DFT results

RbLi2CuO2 [I4mm] was studied in MACE-MPA-0 (machine-learned potential) (remark: doubtful: it relaxed to a cell whose proportions differ from the given one's by over 8%), where its volume equals 13.8 Å³/atom.
ZrTi2N2O [I4mm] (+0.5% biaxial strain in the (100) plane) was studied in PBEsol, where its volume equals 10.4 Å³/atom.
Within SevenNet-l3i5 (machine-learned potential), orthorhombic ZrGeTe₄ [Cmc2₁] is found to have a volume of 32.0 Å³/atom. In experiments on it, the volume is 29.04 Å³/atom (150 K, diffraction).
hexagonal ErNbInC [P6₃mc] was studied in r²SCAN, where its volume equals 18.2 Å³/atom.
Within PET-OMat-S+D3(BJ) (machine-learned potential), chalcopyrite beryllium silicon nitride [I4̄2d] (+2.4% [001] uniaxial strain) is found to have a volume of 8.4 Å³/atom. Experimentally, unstrained BeSiN2 (Pna21) has a volume of 8.36 Å³/atom (diffraction).
orthorhombic MgCoO₂ [Pmmm] ((100) biaxial strain, ε = +1%) was studied in LDA, where its volume equals 8.9 Å³/atom.
Within GFN1-xTB (tight binding), In3PAs2 [I-4m2] is found to have a volume of 27.5 Å³/atom.
Within PBEsol, orthorhombic Ge₃Si [Pmn2₁] (-0.75% [001] uniaxial strain) is found to have a volume of 22.0 Å³/atom.
monoclinic SnPtS₂Te₂ [Cm] was studied in PET-MAD-S 1.6 (machine-learned potential), where its volume equals 26.9 Å³/atom.
trigonal InAl₂Sb₃ [P3m1] was studied in PET-OMAD-S (machine-learned potential), where its volume equals 30.8 Å³/atom.
ScInO3 [R32] was studied in PBE, where its volume equals 12.5 Å³/atom.
Within SevenNet-l3i5 (machine-learned potential), Sc2Ga2SbN5 [I-4m2] is found to have a volume of 14.1 Å³/atom.
Within CHGNet 0.3.0 (machine-learned potential), trigonal VNbN₂ [P3m1] (external pressure of 3 GPa) (remark: doubtful: it relaxed to a cell whose proportions differ from the given one's by over 8%) is found to have a volume of 11.9 Å³/atom.
tetragonal Mg₄NAsCl₂ [I4̄m2] was studied in AM05, where its volume equals 18.1 Å³/atom.
Within r²SCAN, trigonal MoSiC₂ [P3m1] is found to have a volume of 11.5 Å³/atom.
monoclinic ZrTi₇N₈ [C2/m] ((001) biaxial strain, ε = -0.5%) was studied in GFN1-xTB (tight binding), where its volume equals 9.1 Å³/atom.
B1 lithium chloride was studied in LDA, where its volume equals 15.3 Å³/atom. In the lab, it shows a volume of 17.00 Å³/atom (diffraction).
orthorhombic CuAgGeO₃ [Pmm2] was studied in MACE-MPA-0 (machine-learned potential), where its volume equals 13.4 Å³/atom.
SnSi3CGe3 [Cm] (-1.2% uniaxial strain along [001]) was studied in PET-MAD-S 1.6 (machine-learned potential), where its volume equals 19.5 Å³/atom.
hexagonal WMoN₂ [P6₃/mmc] (+3% [11̄00] uniaxial strain) was studied in PBEsol, where its volume equals 10.0 Å³/atom.
Within PW91, orthorhombic FeCoPtNi [Pmmm] is found to have a volume of 12.5 Å³/atom.
trigonal GeSi₄C₅ [P3m1] ((0001) biaxial strain, ε = +0.5%) was studied in PBEsol, where its volume equals 10.7 Å³/atom.
Within rigid-ion Morse (force field), BaSrTi2O6 [P4/mmm] (-1.6% uniaxial strain along [110]) is found to have a volume of 12.4 Å³/atom.
monoclinic GaAlN₂ [Pm] was studied in MACE-MPA-0+D3(BJ) (machine-learned potential), where its volume equals 10.9 Å³/atom.